tetragonal AgCdAsS₄ in I4̄ / HSE06 / formation energy: -0.28 eV per atom
triclinic ordered CuAl₀.₅Ga₀.₅S₀.₅Se₁.₅ in P1 / TM (remark: doubtful: it includes the strain energy of another functional's geometry) / formation energy: -0.51 eV per atom
monoclinic ordered SnS₀.₈Se₁.₂ in C2/m / TPSS (remark: doubtful: it includes the strain energy of another functional's geometry) / formation energy: -0.40 eV per atom
rhombohedral CuScSeTe in R3m / r2SCAN / formation energy: -0.93 eV per atom
tetragonal copper iron disulfide in P4̄m2 / RPA@r2SCAN (remark: doubtful) / formation energy: -0.30 eV per atom [measured: CuFeS2 (I-42d): formation enthalpy = -193.6 kJ/mol (298.15 K)]
IrRh3Al12 in Imm2 / PBEsol / formation energy: -0.64 eV per atom
orthorhombic Au₂SnSb in Pmc2₁ / HSE06 (remark: doubtful: it includes the strain energy of another functional's geometry) / formation energy: -0.02 eV per atom
orthorhombic Nb₂Co₂GeGa in Pmc2₁ / PBEsol / formation energy: -0.43 eV per atom
triclinic C₂₂H₂F₁₀O₂S₃ in P1̄ / MS1 (remark: doubtful: it includes the strain energy of another functional's geometry) / formation energy: -0.43 eV per atom
orthorhombic Ba₂HfOS₃ in Immm / vdW-DF-cx / formation energy: -2.62 eV per atom
hexagonal Sn₄C₂AsSe in P6̄m2 / MACE-MPA-0 (machine-learned potential) / formation energy: 0.62 eV per atom
cubic copper(I) arsenide in Pm3̄n / LDA (remark: doubtful: it includes the strain energy of another functional's geometry) / formation energy: 0.13 eV per atom [measured: Cu3As (phase not stated): formation enthalpy = -2.8 kcal/mol (298 K)]
Nb3CoNi2Si3 in P3m1 / PBEsol / formation energy: -0.19 eV per atom
tetragonal Au₂Ag₂Ga in P4/mbm / SG4 / formation energy: -0.01 eV per atom
monoclinic CuCd₂InS₄ in Cm / N12 / formation energy: -0.46 eV per atom
cubic La₆YSe₈ in Fm3̄m / r2SCAN / formation energy: -2.27 eV per atom
orthorhombic Fe₂Pd₆Au in Fmmm, ferromagnetic / PBEsol / formation energy: -0.07 eV per atom
rhombohedral ZnCuSi₂O₆ in R3 / MACE-MPA-0 (machine-learned potential) / formation energy: -2.05 eV per atom
trigonal Ga₂SbNAs₂ in P3m1 / r2SCAN / formation energy: 0.09 eV per atom
pyrochlore Lu₂Ru₂O₇ / LDA (remark: doubtful: it includes the strain energy of another functional's geometry) / formation energy: -2.46 eV per atom
monoclinic Ag₂CdSiSSe₃ in Cm / WC / formation energy: -0.34 eV per atom
triclinic Cu₂CdSnTe₄ in P1 / r2SCAN / formation energy: -0.22 eV per atom
tetragonal CuGa₃As₂Se₂ in P4̄m2 / rev-vdW-DF2 / formation energy: -0.36 eV per atom
rhombohedral Ag₄Sn in R3̄m / BEEF-vdW / formation energy: 0.06 eV per atom